Calculated properties

Task: estimate the vdW-DF-cx result for PtPd2Al in Fmmm.
Answer: volume 14.5 Å³/atom

Task: estimate the BEEF-vdW result for trigonal Zr3S3Se2Te in P3m1.
Answer: volume 26.9 Å³/atom

Task: estimate the SCAN result for cubic tantalum(IV) carbide.
Answer: volume 11.0 Å³/atom
As measured, it has a volume of 11.04 Å³/atom (diffraction).

Q: What does HSE06 give for orthorhombic TaPd2 in Cmcm (-0.8% (001) biaxial strain)?
A: The volume is 15.5 Å³/atom.
When unstrained TaPd2 (Immm) is measured, the volume is 15.36 Å³/atom (diffraction).

Q: What does PET-OMAD-S (machine-learned potential) give for cubic YRhTe in F-43m?
A: The volume is 22.3 Å³/atom.

Q: What does LDA give for rhombohedral KInC2O6 in R-3 (-0.8% (0001) biaxial strain)?
A: The volume is 12.5 Å³/atom.

Task: estimate the SevenNet-l3i5 (machine-learned potential) result for tetragonal Ti3Au2 in I4/mmm (remark: doubtful: it relaxed to a cell whose proportions differ from the given one's by over 8%).
Answer: volume 17.2 Å³/atom

Q: What does r²SCAN+D3(BJ)-ATM give for rhombohedral Mg2Cd2ZnTe5 in R3m?
A: The volume is 32.8 Å³/atom.

Task: estimate the r²SCAN result for monoclinic InTaTe4 in P2/c.
Answer: volume 31.5 Å³/atom

Q: What does rVV10 give for CdI2-type hafnium(IV) selenide (-1.2% (0001) biaxial strain)?
A: The volume is 25.3 Å³/atom.

Task: estimate the PBEsol result for tetragonal CaY2Pt3 in P4/mmm.
Answer: volume 20.6 Å³/atom

Q: What does r²SCAN give for BaMg2PtAu in I4mm?
A: The volume is 23.9 Å³/atom.